First-principles data

1. monoclinic Nb7Ta2 (C2/m), under biaxial strain of +2% in the (100) plane: LDA density of states within about 0.2 eV of the Fermi level 1.456 states/eV per atom
2. monoclinic As2AuCs4Cu (C2/m): PBEsol volume 33.9 Å³ per atom
3. tetragonal AlO4RbSi (I-4), at the lattice parameters of KAlSiO4: r2SCAN mean distance to the nearest neighbour 1.802 Å, mean distance from the Rb site to its 4 nearest neighbours 2.846 Å
4. hexagonal Ag2Sn3Sr (P6/mmm): r2SCAN elastic constant C33 117.2 GPa, elastic constant C44 6.63 GPa, Poisson's ratio (Hill average) 0.425, longitudinal speed of sound in a polycrystal 3.074 km/s, transverse speed of sound in a polycrystal 1.113 km/s, elastic Debye temperature 126.3 K
5. rhombohedral Hg5Mg2S7 (R3m): PBEsol+D3(BJ) volume 24.2 Å³ per atom
6. tetragonal CuNbPt2 (P4/mmm): PBEsol resistivity times mean free path, ρλ (along c) 4.988 10⁻¹⁶ Ω m²
7. TiHfV2N4 (P3m1): PBEsol lowest optical phonon at the zone centre (negative if imaginary) 125.1 cm⁻¹, resistivity from phonons at 300 K (in the basal plane) 77.60 μΩ cm, resistivity from phonons at 300 K (along c) 43.13 μΩ cm, electron-phonon coupling constant λ 0.959, electrons' mean free path at 300 K 2.175 nm
8. cubic diamond (carbon): r2SCAN highest zone-centre vibration of the computed cell 1324 cm⁻¹
9. tetragonal BrISb2Zn4 (I-4): PBEsol elastic Debye temperature 176.3 K
10. rhombohedral Cl6SrTh (R-3): r²SCAN+D4 static dielectric constant 7.3
11. NiAs-type AlAs (P63/mmc), +1% uniaxial strain along [0001]: GFN1-xTB (tight binding) (remark: doubtful: it relaxed to a cell whose proportions differ from the given one's by over 8%; without LO-TO splitting) highest zone-center phonon frequency 278 cm⁻¹ [experiment: unstrained AlAs (zinc blende, F-43m): highest zone-centre phonon = 363 cm⁻¹ (Raman)]
12. RbCrS2 (R3m), -2% biaxial strain in the (10-10) plane: PBEsol net magnetic moment 0.75 μB per atom
13. cubic CoNiZnZr (F-43m), -0.5% [111] uniaxial strain: MS-B86bl volume 13.6 Å³ per atom
14. trigonal ordered Zn0.625Hg0.375S (P3m1): TPSS calculated band gap 0.52 eV
15. rhombohedral Lu2MgO6Si (R-3): HSE06 calculated band gap 6.97 eV
16. tetragonal Ga3NP2 (I-4m2): rMGGAC calculated smallest direct gap 1.002 eV
17. TiNbVW (F-43m), -0.75% biaxial strain in the (001) plane: optB88-vdW volume 15.9 Å³ per atom
18. Li2Ba2ZrSe5 (C2/m): BEEF-vdW mean electron effective mass 0.55 electron masses
19. tetragonal Br4Cl2Na2Te (I4/m): rMGGAC mean electron effective mass 1.14 electron masses
20. tetragonal CdMn2O4Zn (I-42m): PBEsol (remark: not the ground state) volume 13.3 Å³ per atom
21. NaBaAgSnS4 (I-4), at 3 GPa: r2SCAN change in volume -6.512 %
22. orthorhombic CdPtRhZn (Pmmm), at the lattice parameters of RhPtZnIn: PBEsol electron-phonon coupling constant λ 0.219, electrons' mean free path at 300 K 15.45 nm
23. trigonal Al2AsBi3Ga2 (P3m1), at the lattice parameters of Ga2Al2AsSb3: optPBE-vdW density of states within about 0.2 eV of the Fermi level 0.079 states/eV per atom
24. trigonal CdPb5S6 (P-3m1): MGGAC mean electron effective mass 0.29 electron masses